According to DFT-r2SCAN, tetragonal Li-Zn-Sc-Ni compound Li<sub>3</sub>ZnSc<sub>8</sub>Ni<sub>4</sub> (I4/mmm) has a volume per atom of 18.0 A^3/atom. At the DFT-PBEsol level, AgAu2Fe4 (Cmmm) shows a magnetization M of 1.47 Bohr magnetons per atom. According to DFT-PBEsol, tetragonal Co-Au-Al compound CoAu<sub>2</sub>Al<sub>2</sub> (I4/mmm) has a mass density of 11.12 g/cm³, an avg. NN distance r<sub>NN</sub> of 2.711 Å, a cell length a of 2.853 Å, a lattice parameter c of 18.60 Å and a mean bond length between the Au site and its 12 nearest neighbours of 2.761 Å. According to DFT (LDA), tetragonal Ca<sub>3</sub>CuN<sub>2</sub>O (P4/mmm) (uniaxial strain ∥ [001]: +2%) has a N(E) within ~0.2 eV of E<sub>F</sub> of 0.494 states/eV per atom, a strain-induced change in total energy of 4.130 meV per atom and a uniaxial stress (tension positive) of 4.456 GPa. Experiment gives CsGaTe2 (C2/c) a volume of 38.40 Å³/atom (diffraction). According to PET-MAD-S 1.6 (machine-learned potential), orthorhombic CsGaTe<sub>2</sub> (cesium gallium telluride) (Ama2) has a volume per atom of 46.8 A^3/atom. At the SCAN+rVV10 level, orthorhombic zirconium pentatelluride (Cmcm) (uniaxial strain ∥ [001]: +1.5%) shows a strain-induced change in total energy of 1.556 meV per atom and a uniaxial stress (tension positive) of 0.915 GPa. According to WC, tetragonal BaFPRu (P4/nmm) has a computed band gap E<sub>g</sub> of 0.00 eV. According to DFT-PBEsol, trigonal Sr-Pt-Au compound Sr<sub>6</sub>Pt<sub>2</sub>Au (P-31m) (+2.4% (0001) biaxial strain) has a strain-induced change in total energy of 5.960 meV per atom and a mean in-plane normal stress in the tension-positive convention of 1.011 GPa. At the rev-vdW-DF2 level, orthorhombic NdS<sub>3</sub> (neodymium sulfide) (Cmcm) (under 2 GPa pressure) shows a maximum first-shell Nd–neighbour separation r<sub>max</sub> of 2.931 Å and a volumetric strain of -3.341 %. According to DFT-HSE06, cubic Ni<sub>4</sub>O<sub>8</sub>SiSn (F-43m) (collinear uudd ordering) has a magnetization M of 0.00 Bohr magnetons per atom. At the DFT-PBEsol level, tetragonal Pt-Pd-Au compound PtPd<sub>2</sub>Au (P4/mmm) shows a C13 of 193.0 GPa, a C33 of 252.1 GPa, a C44 of 80.71 GPa, a Poisson's ratio ν<sub>H</sub> in the Hill approximation of 0.382, a v<sub>L</sub> (polycrystal) of 4.190 km/s and a transverse sound velocity v<sub>t</sub> of the polycrystalline aggregate of 1.833 km/s. According to DFT-PBEsol, tetragonal Fe-Pt-Ni compound Fe<sub>6</sub>PtNi (P4/mmm) (P4/mmm-ordered, unlike-pair fraction 67%) (remark: doubtful) has a N(E) within ~0.4 eV of E<sub>F</sub> of 0.934 states/eV per atom. At the rev-vdW-DF2 level, ScGe2BiTe5 (R3m) shows a volume per atom of 30.3 A^3/atom. At the rMGGAC level, monoclinic CdISb (P2<sub>1</sub>/m) shows a hole conductivity effective mass (directional harmonic mean) of 0.339 m0. According to rev-vdW-DF2, HfSnS2Se2 (P2/m) has a volume per atom of 24.4 A^3/atom. At the DFT-HSE06 level, monoclinic H<sub>4</sub>O<sub>2</sub>SSeSn<sub>2</sub> (Pc) shows a computed minimum direct band gap of 3.438 eV. At the DFT-HSE06 level, tetragonal BaAl<sub>2</sub>SnO<sub>6</sub> (barium aluminum tin oxide) (P4/mmm) (under 8 GPa pressure) shows a computed band gap E<sub>g</sub> of 0.74 eV. At the SevenNet-0+D3(BJ) (machine-learned potential) level, BaCa4Bi2O2 (Pmm2) (remark: without LO-TO splitting) shows a maximum zone-center phonon frequency (no LO-TO splitting) of 373 cm^-1. At the MACE-MPA-0 (machine-learned potential) level, tetragonal Mo-Pd-Au compound MoPd<sub>9</sub>Au<sub>2</sub> (I4/mmm) shows a lowest zone-centre optic mode frequency (negative when imaginary) of 57.76 cm^-1. According to DFT-r2SCAN, hexagonal CaAl<sub>2</sub>P<sub>2</sub> (calcium aluminum phosphide) (P6<sub>3</sub>/mmc) has a bulk modulus B of 74 GPa. At the DFT-PBEsol level, rhombohedral Co-Cu-Al compound Co<sub>3</sub>CuAl<sub>3</sub> (R3m) shows a volume per atom of 12.4 A^3/atom. According to DFT-PBEsol, Cs2La2OSe3 (P3m1) has a volume per atom of 30.3 A^3/atom. According to DFT-r2SCAN, orthorhombic Mg-Ti-Pd compound MgTiPd<sub>2</sub> (Cmmm) has a formation energy from the elements of -0.63 eV per atom. According to SOGGA, Si5C2Ge3 (R3m) (+4.5% shear strain between [11-20] and [1-100]) has a N(E) within ~0.2 eV of E<sub>F</sub> of 0.150 states/eV per atom. According to DFT-r2SCAN, monoclinic Cr-Ru-Pt compound CrRu<sub>2</sub>Pt<sub>6</sub> (C2/m) (remark: not the ground state; doubtful) has a N(E) within ~0.2 eV of E<sub>F</sub> of 1.090 states/eV per atom, an electron spin polarization in an energy window around E<sub>F</sub> of 11.28 % and a largest local spin magnetic moment μ<sub>spin</sub> of 3.021 μB. According to DFT (LDA), orthorhombic chromium thiochloride (Pmmn) (-0.5% (001) biaxial strain) has a magnetization M of 1.00 Bohr magnetons per atom. At the TM level, orthorhombic Mn-W compound MnW<sub>5</sub> (Cmmm) (without spin polarization) shows a N(E) within ~0.4 eV of E<sub>F</sub> of 0.831 states/eV per atom. At the MS-PBEl level, orthorhombic Al<sub>2</sub>CuIr<sub>2</sub>MnZr<sub>2</sub> (Fmm2) (+0.75% (100) biaxial strain) shows a N(E) within ~0.4 eV of E<sub>F</sub> of 0.376 states/eV per atom. At the SevenNet-0 (machine-learned potential) level, Ti4NbCo5 (P4/mmm) (-1.6% biaxial strain in the (100) plane) shows a volume per atom of 13.4 A^3/atom. At the DFT-HSE06 level, tetragonal calcium digermanide (P4<sub>2</sub>/mnm) shows a computed band gap E<sub>g</sub> of 0.00 eV. According to DFT-HSE06, tetragonal NaNbWO<sub>6</sub> (sodium niobium tungsten oxide) (P-42<sub>1</sub>m) has a volume per atom of 12.4 A^3/atom. At the mBEEF level, SrSiNbVO8 (P3) shows a formation energy from the elements of -2.91 eV per atom.